According to DFT-PBE, TiCuAl2 [Imm2, #44] has a density of states within about 0.2 eV of the Fermi level of 0.880 states/eV per atom, a mean Fermi velocity of 3.246 10⁵ m/s, a spin polarisation near the Fermi level of -3.24 %, a largest spin moment on one atom of 0.134 μB, a Drude plasma energy (mean over directions) of 4.675 eV and a resistivity times mean free path, ρλ (mean over directions) of 9.037 10⁻¹⁶ Ω m².
At the PET-MAD-S 1.6 (machine-learned potential) level, TaNb2 [Fmmm, #69] shows a volume of 18 Å³ per atom.
According to DFT (LDA), YSc2InN4 [P1, #1] has a mean electron effective mass of 0.27 electron masses.
At the PBE+U level, Na3LiMn8O16 [Pm, #6] shows a lattice constant a of 8.959 Å, a lattice constant b of 2.904 Å, a lattice constant c of 11.28 Å and a β of the conventional cell of 90.10 °.
According to DFT-PBEsol, Hf2SiGeTe8 [Pmmm, #47] has a formation energy of -0.2 eV per atom.
At the DFT-PBEsol level, HfGeSi2O8 [Immm, #71] (using the HfSnSi2O8 cell parameters) shows a calculated smallest direct gap of 1.828 eV.
According to DFT-PBEsol, Fe2IrGa [Fm-3m, #225] has a calculated band gap of 0.0 eV.
According to PET-OMat-S (machine-learned potential), Pb6Se3TeS2 [P2, #3] (remark: without LO-TO splitting) has a highest zone-center phonon frequency of 192 cm⁻¹.
At the PBE+D3(BJ) level, Zr2SeTe3 [P-6m2] (P3m1 order with 15% unlike pairs) shows a volume of 28 Å³ per atom.
At the DFT-HSE06 level, orthorhombic SiS2 (under uniaxial strain of -0.75% in the [010] direction) shows a calculated band gap of 3.7 eV.
According to rSCAN, TiSnS2Se2 [P3m1, #156] (remark: doubtful: the gap is so narrow that the bands may be inverted) has a mean electron effective mass of 0.77 electron masses.
According to DFT-PBEsol, MnSeTe [P21/c] (-1.2% uniaxial strain along [001]) has a lattice constant a of 6.122 Å, a lattice constant b of 6.169 Å, a lattice constant c of 6.161 Å, a density of 7.484 g/cm³, a mean distance to the nearest neighbour of 2.462 Å and a shortest distance from Te to its first shell of neighbours of 2.511 Å.
At the PBE+U level, MnNiVO4 [Cmcm, #63] shows a largest spin moment on one atom of 4.590 μB.
At the DFT-r2SCAN level, Cd3Mg4O7 [Imm2] (-1% uniaxial strain along [010]) shows a hole mass (harmonic mean over directions) of 1.484 m_e, an energy relative to the unstrained cell of 0.470 meV/atom and a uniaxial stress, positive in tension of -1.029 GPa.
At the PET-OMat-S (machine-learned potential) level, alpha-NiS [P63/mmc] (+2.4% biaxial strain in the (0001) plane, other dimensions held) shows a lowest optical phonon at the zone centre (negative if imaginary) of 77.92 cm⁻¹.
At the PET-OMat-S (machine-learned potential) level, YSc2N3 [I4/mmm, #139] shows a volume of 13 Å³ per atom.
Experimentally, unstrained NaF (Fm-3m) has a volume of 12.44 Å³/atom (303 K, diffraction). According to DFT-PBE, rock-salt NaF [Fm-3m] (-1% uniaxial strain along [110]) has a volume of 13 Å³ per atom.
According to AM05, ZrTiMo2Si4 [Pmm2, #25] (remark: doubtful: it includes the strain energy of another functional's geometry) has a formation energy of -0.4 eV per atom.
At the DFT-r2SCAN level, RuFe [Cmmm, #65] shows a density of states within about 0.2 eV of the Fermi level of 0.802 states/eV per atom, a mean Fermi velocity of 4.456 10⁵ m/s, a spin polarisation near the Fermi level of 18.10 % and a largest spin moment on one atom of 3.055 μB.
According to DFT-PBE, Pb2InTaO6 [P4/mmm, #123] (remark: without LO-TO splitting) has a highest zone-center phonon frequency of 733 cm⁻¹.
According to PET-OMat-S (machine-learned potential), BaSnN2C2S2Cl2 [Pm, #6] ((001)-plane biaxial strain: +0.8%) has a volume of 24 Å³ per atom.
According to DFT-r2SCAN, CsCl-type PdIn has a bulk modulus of 133 GPa.
According to SevenNet-l3i5+D3(BJ) (machine-learned potential), Zr6TiGeO16 [C2, #5] ((001)-plane biaxial strain: -1.2%) has an energy relative to the unstrained cell of 1.353 meV/atom and a mean in-plane stress, positive in tension of -1.819 GPa.
According to DFT-PBE, CaHfO2F2 [R3m, #160] (under uniaxial strain of -1.6% in the [11-20] direction) has an energy relative to the unstrained cell of 1.163 meV/atom and a uniaxial stress, positive in tension of -1.940 GPa.
At the DFT-PBEsol level, NbMoCN [C2, #5] ((001)-plane biaxial strain: -3%, cell clamped out of plane) shows a density of states within about 0.2 eV of the Fermi level of 0.166 states/eV per atom, an energy relative to the unstrained cell of 55.52 meV/atom and a mean in-plane stress, positive in tension of -30.18 GPa.
According to DFT-PBE, Sc2InN3 [C2/m, #12] has a lattice constant a of 16.76 Å, a lattice constant b of 3.240 Å, a lattice constant c of 5.612 Å, a density of 5.694 g/cm³, a mean distance to the nearest neighbour of 2.253 Å and a β of the conventional cell of 109.1 °.
According to GW (G0W0@PBEsol), KNbO3 [Pm-3m] has a calculated band gap of 2.6 eV.
According to HSE06@PBE, Ba4Hf3ZrO10S2 [P4mm, #99] ((001)-plane biaxial strain: +2%) has a calculated smallest direct gap of 3.476 eV.
According to DFT (LDA), WMo3Se3Te5 [P3m1, #156] (under +3.38% shear between [1-100] and [0001]) has a mean electron effective mass of 0.47 electron masses.
In the lab, ZnSe (F-43m) shows a band gap of 2.67 eV (300 K, direct). At the PBEsol+D3 level, zinc-blende ZnSe [F-43m] shows a calculated band gap of 1.4 eV.
At the DFT (LDA) level, Sc2ZrAs2Se2 [Pmmm, #47] ((001)-plane biaxial strain: +2%) shows a lattice constant a of 5.387 Å, a lattice constant b of 5.399 Å, a lattice constant c of 5.282 Å, a density of 5.285 g/cm³, a mean distance to the nearest neighbour of 2.648 Å and a shortest distance from Sc to its first shell of neighbours of 2.641 Å.
According to DFT-PBE, Ag2CoSn [Pm, #6] has a formation energy of 0.2 eV per atom.